{"compound": "α-CsSb", "space_group": "P212121", "method": "HSE06", "calculated band gap [eV]": 1.1, "experiment": "band gap = 0.8 eV"}
{"compound": "ScTe5", "space_group": "Cmcm", "method": "HSE06", "calculated band gap [eV]": 0.0}
{"compound": "Cs2SiS3", "space_group": "C2/m", "method": "HSE06", "calculated band gap [eV]": 4.1}
{"compound": "cubic HgCd3S4", "space_group": "P-43m", "method": "HSE06", "calculated band gap [eV]": 1.6}
{"compound": "orthorhombic BeSiAsP", "space_group": "I212121", "method": "HSE06", "calculated band gap [eV]": 1.5}
{"compound": "rhombohedral Th2Zn2Te", "space_group": "R-3m", "method": "r2SCAN+rVV10", "calculated band gap [eV]": 0.0}
{"compound": "orthorhombic Pb5ZrTi4O15", "space_group": "Cmm2", "method": "HSE06", "calculated band gap [eV]": 3.2}
{"compound": "tetragonal Ba2HfS4", "space_group": "I4/mmm", "method": "DD-r2SCANH with spin-orbit coupling", "calculated band gap [eV]": 2.1}
{"compound": "cubic GeSi7", "space_group": "P-43m", "method": "G0W0 with spin-orbit coupling", "calculated band gap [eV]": 1.1}
{"compound": "monoclinic RbHg2Br5", "space_group": "P21/m", "method": "G0W0 with spin-orbit coupling", "calculated band gap [eV]": 3.9}
{"compound": "lakargiite (CaZrO3)", "method": "HSE06", "calculated band gap [eV]": 5.6}
{"compound": "monoclinic Li2Cr2O7", "space_group": "C2/c", "method": "r2SCAN", "calculated band gap [eV]": 2.6}
{"compound": "monoclinic YInS3", "space_group": "P21/m", "method": "HSE06", "calculated band gap [eV]": 3.1}
{"compound": "tetragonal La2Hf2O5S2", "space_group": "I4/mmm", "method": "DD-RSH-CAM with spin-orbit coupling", "calculated band gap [eV]": 3.9}
{"compound": "trigonal CsPbLaF6", "space_group": "P3", "method": "DD-RSH-CAM with spin-orbit coupling", "calculated band gap [eV]": 8.3}
{"compound": "huntite-type NdAl3(BO3)4", "method": "HSE06", "remark": "4f levels left out", "calculated band gap [eV]": 7.2}
{"compound": "tetragonal MgCd4Te5", "space_group": "I-4m2", "method": "HSEsol", "calculated band gap [eV]": 1.8}
{"compound": "monoclinic Cd3(TeO3)2Cl2", "space_group": "C2/m", "method": "DD-r2SCANH with spin-orbit coupling", "calculated band gap [eV]": 5.2}
{"compound": "pyrite-type CdO2", "method": "PBE0", "calculated band gap [eV]": 3.8}
{"compound": "SrO", "space_group": "Pm-3m", "method": "PBE0", "calculated band gap [eV]": 5.1, "experiment": "SrO (Fm-3m): band gap = 5.8 eV"}
{"compound": "monoclinic Bi3SbSe6", "space_group": "P21/m", "method": "HSE06", "calculated band gap [eV]": 1.1}
{"compound": "tetragonal Ca2Ge7O16", "space_group": "P-4b2", "method": "DD-r2SCANH with spin-orbit coupling", "calculated band gap [eV]": 6.7, "experiment": "optical gap = 5.5 eV (powder, diffuse reflectance)"}
{"compound": "Cs3Na2I5", "space_group": "Immm", "method": "G0W0 with spin-orbit coupling", "calculated band gap [eV]": 5.8}
{"compound": "Y3GaO6", "space_group": "Cmc21", "method": "DD-RSH-CAM with spin-orbit coupling", "calculated band gap [eV]": 6.8, "experiment": "band gap = 5.49 eV (powder, UV-visible absorption)"}
{"compound": "orthorhombic MgSiN2", "space_group": "Pna21", "method": "an optimally tuned hybrid", "calculated band gap [eV]": 6.4, "experiment": "band gap = 5.6 eV (wurtzite-type superstructure, orthorhombic, powder, X-ray absorption and emission spectroscopy)"}
{"compound": "monoclinic CuIn2Se3I", "space_group": "Cm", "method": "HSE06", "calculated band gap [eV]": 1.2}
{"compound": "Hf2N2S", "space_group": "Immm", "method": "r2SCAN", "calculated band gap [eV]": 2.5}
{"compound": "monoclinic BaSnS2", "space_group": "P21/c", "method": "r2SCAN", "calculated band gap [eV]": 2.0, "experiment": "band gap = 2.4 eV (monoclinic)"}
{"compound": "tetragonal Ba4Zr3O10", "space_group": "I4/mmm", "method": "r2SCAN+rVV10", "calculated band gap [eV]": 3.7}
{"compound": "orthorhombic Mg2InAsN4", "space_group": "Pmn21", "method": "HSE06", "calculated band gap [eV]": 3.0}
{"compound": "orthorhombic RuGa2", "space_group": "Fddd", "method": "r2SCAN", "calculated band gap [eV]": 0.3, "experiment": "band gap = 0.42 eV"}
{"compound": "MgZn3Se4", "space_group": "I-42m", "method": "HSE06", "calculated band gap [eV]": 2.7}